PET-OMat-S (machine-learned potential) run on ScCu3In2O6 (space group C2/m), +1.6% biaxial strain in the (001) plane, other dimensions held finished: energy relative to the unstrained cell = 5.070 meV/atom, mean in-plane stress, positive in tension = 3.535 GPa
PBE+D4 run on Cd1 O6 Zn5 (space group P31m), constrained to the MgZn5O6 lattice finished: calculated band gap = 0.48 eV
PBE run on Ag4 B2 Cr3 Ru1 (space group P4/mbm) finished: lattice constant a = 9.310 Å, lattice constant c = 3.412 Å
LDA run on tetragonal barium titanate (space group P4mm), -0.8% equibiaxial strain in (110) finished: volume = 12.1 Å³ per atom; vs measured: unstrained BaTiO3 (P4mm): volume = 12.85 Å³/atom (diffraction)
PBEsol run on Ga1 In3 N4 (space group Pm) finished: volume = 14.4 Å³ per atom
WC run on C3 Nb1 Ta2 (space group Immm) finished: calculated band gap = 0.00 eV
PBEsol run on In6S7 (hexaindium heptasulfide) (space group P2_1/m), P = 6 GPa finished: lattice constant a = 8.824 Å, lattice constant b = 3.770 Å, lattice constant c = 16.28 Å, density = 5.714 g/cm³, mean distance to the nearest neighbour = 2.562 Å, mean distance from the S site to its first shell of neighbours = 2.698 Å; vs measured: In6S7 (P21/m): a = 9.088 Å (on the paper's own axes)
HSE03 run on Cd2 Mn2 O7 (space group Fd-3m) finished: magnetic moment = 0.36 μB per atom
r2SCAN run on As2 Ga1 In4 P3 (space group I-4m2) finished: hole mass (harmonic mean over directions) = 0.124 m_e
PBEsol run on Al1 Ga1 N1 P1 (space group Pmm2), -0.75% strain applied along the [100] axis finished: volume = 15.0 Å³ per atom
PBEsol run on Ge2Sb2Te5 (GST) (space group P-1), P-1 chemical order, 61% hetero-pairs finished: density = 6.340 g/cm³, mean distance to the nearest neighbour = 2.875 Å, lattice constant a = 7.329 Å, lattice constant b = 7.343 Å, lattice constant c = 11.21 Å; vs measured: Ge2Sb2Te5 (trigonal, P-3m1): density = 6.35 g/cm³ (single crystal, X-ray density)
r2SCAN run on Cd1 O6 Si2 Sn1 (space group C2/c) finished: volume = 12.9 Å³ per atom
PBE run on CsKF2 (space group P4/mmm) finished: volume = 24.9 Å³ per atom
PBE run on SiGe (space group P-6m2), at 2 GPa finished: change in volume = -2.492 %
PBE0 run on MgGeN2 (magnesium germanium nitride) (space group P3m1) finished: calculated band gap = 2.06 eV; vs measured: MgGeN2 (Pna21): band gap = 4.28 eV (film, optical transmittance)
PET-OMat-S (machine-learned potential) run on Ga1 N1 Ni1 V2 (space group P4/mmm) finished: volume = 11.7 Å³ per atom
PBE run on Hf1 O6 Zr2 (space group Immm), P = 4 GPa finished: calculated band gap = 3.59 eV
PBE run on C1 Hf1 N1 Nb1 (space group P4/mmm) finished: formation energy = -1.14 eV per atom
WC run on KCdF3 (potassium cadmium fluoride) (space group Pm-3m), constrained to the KZnF3 lattice finished: bulk modulus = 179 GPa
PBE run on O6 Pb1 Ru2 Sr1 (space group I-42m) finished: density of states within about 0.2 eV of the Fermi level = 0.503 states/eV per atom, spin polarisation near the Fermi level = -26.80 %, largest spin moment on one atom = 1.134 μB
PET-MAD-S 1.6 (machine-learned potential) run on Ag2In2SeS3 (space group C2) finished: shear modulus (Hill average) = 11.03 GPa, Young's modulus (Hill average) = 30.84 GPa, Poisson's ratio (Hill average) = 0.398, longitudinal speed of sound in a polycrystal = 3.582 km/s, transverse speed of sound in a polycrystal = 1.473 km/s, elastic Debye temperature = 169.0 K
PET-OMAD-S+D3(BJ) (machine-learned potential) run on In2SeS (space group P-6m2) finished: bulk modulus = 38 GPa
PBEsol run on AlTaO4 (space group Cmc21), +2.25% biaxial strain in the (001) plane finished: longest distance from Al to its first shell of neighbours = 1.938 Å, strain normal to the (001) plane = -2.453 %
PBE run on Ba2 O6 Ta1 Ti1 (space group P4/mmm), +1.12% shear, axes [100] and [001] finished: lowest optical phonon at the zone centre (negative if imaginary) = 94.05 cm⁻¹
PBEsol run on Hf2 S3 Se4 Sn2 Te1, 2D slab finished: ionization energy = 5.89 eV
LDA run on ZnO (space group F-43m), -1.5% biaxial strain in the (111) plane finished: hole mass (harmonic mean over directions) = 0.382 m_e, energy relative to the unstrained cell = 4.024 meV/atom, mean in-plane stress, positive in tension = -3.724 GPa; vs measured: unstrained ZnO (wurtzite, P63mc): hole mass = 0.59 m_e
PBEsol run on CuPt-ordered InGaSb2 finished: energy relative to the P-4m2 order = 6.074 meV/atom
Stillinger-Weber (force field) run on MoSeTe, sheet, +3% uniaxial strain along a shortest lattice vector finished: energy relative to the unstrained cell = 8.196 meV/atom, uniaxial stress, positive in tension = 2.522 N/m
PBEsol run on Cd1 Hg1 S1 Se1 (space group P3m1), -2% equibiaxial strain in (0001) finished: lattice constant a = 4.153 Å, lattice constant c = 7.038 Å, density = 6.698 g/cm³, mean distance to the nearest neighbour = 2.547 Å, shortest distance from Cd to its first shell of neighbours = 2.519 Å, longest distance from Cd to its first shell of neighbours = 2.602 Å
PBE run on Mg5 S3 Se1 Te1 (space group Imm2), P = 8 GPa finished: density = 3.355 g/cm³, mean distance to the nearest neighbour = 2.437 Å, mean distance from the Mg site to its 4 nearest neighbours = 2.480 Å
SevenNet-l3i5 (machine-learned potential) run on Pt4 Y1 Zr1 (space group F-43m), P = 15 GPa finished: volume = 17.3 Å³ per atom
HSEsol run on Cd4 Hg2 S5 Se1 (space group P3m1), +3% equibiaxial strain in (11-20) finished: calculated band gap = 0.79 eV